First-principles data

| Formula | Space group | Case | experiment | Theory | Remark | Result |
|---|---|---|---|---|---|---|
| monoclinic Sn<sub>4</sub>S<sub>5</sub>Se<sub>3</sub> | Pm, No. 6 | neutral S-site vacancy (V<sub>S</sub>) (site 5 of 5), 24-atom cell | undoped SnS1.25Se0.75 (alloy, P-3m1): optical gap 1.71 eV (300 K, piezoreflectance) | HSE06@PBE | - | computed width of the largest electronic gap close to E<sub>F</sub> 0.965 eV; computed gap between the highest occupied and lowest unoccupied levels 0.965 eV |
| trigonal GaIn<sub>2</sub>P<sub>3</sub> | P3m1, No. 156 | Cd substituting for In (Cd<sub>In</sub>) (site 1 of 2), under +0.5% of biaxial strain in the (0001) plane ({111} on the underlying cubic axes), 1 in 8 | - | DFT-PBE | - | computed width of the largest electronic gap close to E<sub>F</sub> 0.512 eV; computed gap between the highest occupied and lowest unoccupied levels 0.000 eV |
| Al4PAsSb2 | P1 | neutral Sb-on-P antisite, 32-atom cell | - | HSE06@PBE | doubtful | computed width of the largest electronic gap close to E<sub>F</sub> 1.288 eV |
| trigonal ZnCd<sub>5</sub>S<sub>3</sub>Se<sub>3</sub> | P3m1, No. 156 | Sb substituting for S (Sb<sub>S</sub>) (next to 4 Cd), 1 in 9 | - | DFT-PBE | - | computed width of the largest electronic gap close to E<sub>F</sub> 0.432 eV; computed gap between the highest occupied and lowest unoccupied levels 0.000 eV |
| tetragonal GeSi<sub>3</sub> | P-4m2, No. 115 | - | - | DFT-PBEsol | - | computed width of the largest electronic gap close to E<sub>F</sub> 0.242 eV; computed gap between the highest occupied and lowest unoccupied levels 0.242 eV |
| monoclinic SnSi<sub>4</sub>Ge<sub>5</sub> | Cm, No. 8 | neutral antisite Si on the Ge sublattice (Si<sub>Ge</sub>) (site 4 of 5), 30-atom cell | - | GFN1-xTB (tight binding) | - | computed width of the largest electronic gap close to E<sub>F</sub> 0.342 eV; computed gap between the highest occupied and lowest unoccupied levels 0.342 eV |
| SnGeSb<sub>4</sub>Se<sub>8</sub> | - | As substituting for Se (As<sub>Se</sub>) (site 4 of 8) in a sheet, 12.5% As | - | LAK | - | computed width of the largest electronic gap close to E<sub>F</sub> 0.427 eV; computed gap between the highest occupied and lowest unoccupied levels 0.000 eV |
| SnMgO2 | P21/m | neutral Sn vacancy, 32-atom cell | - | PBE+D3(BJ) | - | computed width of the largest electronic gap close to E<sub>F</sub> 1.503 eV; computed gap between the highest occupied and lowest unoccupied levels 0.530 eV |